carbon dioxide (P4<sub>2</sub>/mnm, #136), at a pressure of 4 GPa by DFT-LDA → mean atomic volume 10.4 Å^3/atom [experiment: CO2 (Pa-3) at ambient pressure: volume 14.82 Å³/atom (150 K, diffraction)]
PdPtCoRu (Pmmm, #47) by DFT (PBEsol) (remark: without LO-TO splitting) → highest optical phonon frequency at Γ 234 cm^-1
Mg2Ta2O7 (C2/m), on the lattice of Mg2V2O7 by HSE06 hybrid DFT → theoretical band-gap energy 5.18 eV
Fe7Co2Al3 (C2/m) by DFT-LDA (remark: doubtful: it includes the strain energy of another functional's geometry) → E<sub>rel</sub> (reference: Immm ordering, 67% unlike pairs) -80.50 meV atom⁻¹